Computed values

The (100) facet of α-domeykite (Cu3As) was studied in r²SCAN, where its work function equals 4.85 eV.
Al3Tc3Zr2Sc4 (0001) (space group #164) was studied in r²SCAN, where its work function equals 3.61 eV.
Within r2SCAN, for one domain at 0 K, SiO2 (space group Pna21) is found to have an abs(d33) of 2.8 pC/N.
Ti2HfGeO8 (space group #5) was studied in r²SCAN, where its high-frequency relative permittivity equals 5.53, its frequency of the lowest Γ-point optical mode equals 128 cm^-1, its highest Γ-point phonon frequency including LO–TO splitting equals 857 cm^-1 and its mean wavenumber of the polar vibrational modes equals 239 cm^-1.
VTiSr2O6 (space group #139) was studied in r2SCAN+U, where its formation enthalpy equals -3.20 eV atom⁻¹.
CuFeSe2 (space group P-4m2) (temperature: 300) was studied in r²SCAN, where its relative weight of four-phonon processes in the scattering of heat-conducting phonons at 300 K (r2SCAN Boltzmann transport) equals 23.9 % and its thermal-conductivity-weighted median phonon mean free path at 300 K from r2SCAN BTE calculations equals 232.0 nm.
PdCuO2 (space group #53) was studied in Meep, on r2SCAN+U with the gap of HSE06, where its wire-grid polarizer extinction ratio at 365 nm equals 20.8 dB and its transmission of the wire grid at 365 nm equals 70 %.
Within r2SCAN+rVV10, the (10-11) surface of TlHg3Cd3SnSb3Se12 (space group R3) is found to have an E_surf of 0.43 J m-2.
Within GGA-PBEsol, Ga2NbTi8SbH3 (space group #123) is found to have an average volume per atom of 13.3 Å^3/atom.
Ga2TlNaTe3 (space group #12) was studied in r2SCAN+rVV10, where its modulus of rigidity equals 15 GPa and its Young's modulus of elasticity equals 38 GPa.
MoZr2C3 (space group #71) was studied in r²SCAN, where its compression modulus equals 266 GPa.
ordered Ga0.25Al0.75N (space group #186) was studied in HSE, where its calculated bandgap energy equals 4.95 eV. When Ga0.25Al0.75N (alloy, wurtzite, P63mc) is measured, the band gap is 5.25 eV (film, 300 K, deep-UV photoluminescence).
Within r²SCAN, TaZrC2 (space group #129) is found to have a compression modulus of 280 GPa.
LiSiS (space group P-3m1) was studied in r²SCAN, where its modulus of rigidity equals 32 GPa and its Young's modulus of elasticity equals 80 GPa.
PbPoTe (space group #69) was studied in r2SCAN+rVV10, where its modulus of rigidity equals 15 GPa and its Young's modulus of elasticity equals 40 GPa.
Within r²SCAN, CrInTe2 (space group #164) is found to have a formation enthalpy of -0.37 eV atom⁻¹.
Within r2SCAN+U, WNpO6 (space group #87) is found to have a largest local moment of 1.00 Bohr magnetons, a volume magnetization μ0M of 0.00 T and an energy of the lowest non-ferromagnetic order relative to the ferromagnetic state of -4 meV per magnetic atom.
Within Boltzmann equation in r2SCAN+rVV10, with Co's mass set to 9, CoZnS2 (space group #115) (temperature: 300, mass of: Co, mass: 9.0) is found to have an average phonon linewidth-to-frequency ratio at 300 K from the r2SCAN Boltzmann transport equation with the mass of one element modified of 0.64 %, a relative coherence contribution to the lattice thermal conductivity at 300 K (BTE, r2SCAN, one element's mass changed) of 0.17 %, a four-phonon contribution to the total scattering rate of heat-carrying phonons at 300 K with one element's mass modified (BTE, r2SCAN) of 11.4 % and a phonon MFP at 50% κL accumulation at 300 K from the r2SCAN BTE with the atomic mass of one element modified of 174.7 nm.
Within r2SCAN+rVV10, Cu3Pd4H3 (space group #146) is found to have an average volume per atom of 10.2 Å^3/atom.
Within r²SCAN, LiCo3Ni4Si14 (space group Immm) is found to have a modulus of rigidity of 91 GPa and a Young's modulus of elasticity of 233 GPa.
InTlS2 (space group #108) was studied in HSE, where its calculated Eg^dir equals 1.48 eV and its calculated band gap in the presence of spin-orbit coupling equals 1.27 eV. As measured, InTlS2 (C2/c) has a band gap of 2.2 eV (indirect). As measured, InTlS2 (layered, C2/c) has a smallest direct gap of 2.58 eV (10 K, absorption and reflection spectroscopy).
NiBaP2O7 (space group #62) was studied in r2SCAN+rVV10, where its magnetization M equals 0.00 Bohr magnetons per atom.
Within Boltzmann equation in r2SCAN, Be6Ge2SiO12 (space group #2) (temperature: 300) is found to have an average lattice thermal conductivity at 300 K from the Boltzmann transport equation with r2SCAN of 33.76 W/m-K, a lowest principal lattice thermal conductivity at 300 K from the phonon Boltzmann equation with r2SCAN force constants of 29.48 W/m-K, a max-to-min anisotropy ratio of the phonon thermal conductivity at 300 K from r²SCAN BTE calculations of 1.39, a mean relative spectral width of the phonon modes at 300 K from Boltzmann transport theory at the r²SCAN level of 0.40 % and a r2SCAN BTE coherent share of κ_lat at 300 K of 1.00 %.
TiGe7O16 (space group Cmmm) was studied in HSE, where its calculated bandgap energy equals 3.32 eV.
Within G₀W₀@r2SCAN, Cu5Te4 (space group #25) (start: r²SCAN) is found to have a G0W0 electron lifetime at 2 eV of 17.1 fs, an electron λ_inel (2 eV, G₀W₀) of 7.3 nm, a G0W0 quasiparticle lifetime of holes 2 eV below the Fermi level of 4.3 fs, an inelastic mean free path (IMFP) of 2 eV holes from G₀W₀ of 0.6 nm and an electron λ_inel (5 eV, G₀W₀) of 1.2 nm.
Zr3HfMg2N6 (space group #12) (pair: Mg Zr) was studied in a learned potential, in random cells that it relaxed and DFT didn't, where its ordering energy from a machine-learning potential, with cells relaxed by the potential rather than by DFT equals -14 meV/atom.
ZnGe2F6 (0001) (space group #147) was studied in r²SCAN, where its valence band maximum below the vacuum level equals 6.48 eV.
Within r²SCAN, NaSn4As3 (space group R-3m) is found to have a compression modulus of 41 GPa.
Within HSE, CsInWO4BrCl (space group C2/m) is found to have a calculated bandgap energy of 4.86 eV.
GaGeCN (space group #160) (temperature: 300, grain: 20) was studied in HSE, where its phonon thermal conductivity along c at 300 K from Boltzmann transport calculations with the HSE06 hybrid functional equals 156.65 W/m-K.
Al4Cu9Sr (space group #140) was studied in r²SCAN, where its r2SCAN resistivity of a square wire of width 8 nm at 300 K equals 22.8 μΩ cm.
ThBiLaO2 (space group #107) was studied in HSE, where its calculated bandgap energy equals 0.90 eV.